Computed values

2H delafossite copper aluminum dioxide by a photodiode's simulation (drift-diffusion, with HSE06's gap and AMSET on r2SCAN's bands) (remark: for evenly absorbed light, since the calculation absorbs none) → photocurrent density at saturation 3993.4 A/cm²
YFe<sub>5</sub>B<sub>2</sub> (yttrium iron boride) in Immm, #71, (103) surface plane by r2SCAN → surface energy σ 2.3 J m⁻²
CaTi<sub>2</sub>O<sub>5</sub> (calcium titanium oxide) in Pbam, #55 by HSE06, on the structure from r2SCAN+rVV10 → ion-clamped dielectric constant from the HSE06 hybrid functional 4.43
Bi<sub>4</sub>Si<sub>3</sub>O<sub>12</sub> (bismuth orthosilicate) in I-43d, #220 by r2SCAN → calculated minimum direct energy gap 4.63 eV; vs expt.: optical gap 4.35 eV (single crystal, transmission cut-off wavelength)